Calculated properties

MnPo2 in P-3m1 was studied in r²SCAN+rVV10, where its formation energy equals -0.2 eV per atom.

Be8SiC5 in I-4m2, No. 119 was studied in r2SCAN, where its bulk modulus equals 208 GPa.

Within r²SCAN+rVV10, MgMoF8 in P-1, No. 2 is found to have a volume of 12 Å³ per atom.

V15WFe32Al16 in Im-3m, No. 229 was studied in r2SCAN, where its magnetic moment equals 0.0 μB per atom.

Be4BC2 in R-3m, No. 166 was studied in HSE06, where its calculated least direct gap equals 1.29 eV.

Within r2SCAN, Na3Li2Fe3Zr2Ti2O15 in P321 is found to have a magnetic moment of 0.0 μB per atom.

FePdPt6 in Fm-3m, No. 225 was studied in r2SCAN, where its formation energy equals -0.2 eV per atom.

W2Si in Fddd, No. 70 was studied in r2SCAN, where its formation energy equals -0.2 eV per atom.

Within r2SCAN, Er2Re4Mn3B6 in R-3m (remark: 4f moments left out) is found to have a magnetic moment of 0.0 μB per atom.

The (001) surface of LaFe5P3 in Cmcm was studied in r2SCAN, where its surface energy equals 1.6 J/m².

Ba2Sb in I4/mmm, No. 139 was studied in r²SCAN+rVV10, where its formation energy equals -1.1 eV per atom.

Within r²SCAN+rVV10, PbWS4 in I41/a is found to have a volume of 25 Å³ per atom.

Within r2SCAN, Ag2CdGeO4 in Pc is found to have a magnetic moment of 0.0 μB per atom.

The (100) surface of KNaTc2O6 in Fm-3m was studied in r2SCAN, where its surface energy equals 0.9 J/m².

Within HSE06, hexagonal bismuth(III) phosphate in P3121, No. 152 is found to have a calculated band gap of 5.8 eV. Experimentally, BiPO4 (phase not stated) has an optical gap of 4.2 eV (Tauc-type extrapolation, hydrothermal powder, UV-Vis diffuse reflectance).

chalcopyrite copper gallium disulfide (light: 520, lifetime: 1, gap: HSE06, bands: semilocal) was studied in HSE06, with r²SCAN's spin-orbit correction, where its calculated band gap in the cell equals 2.14 eV. When it is measured, the band gap is 2.53 eV (with an exciton binding energy of 29 meV added, extrapolated to 0 K, by photoluminescence, on a single crystal).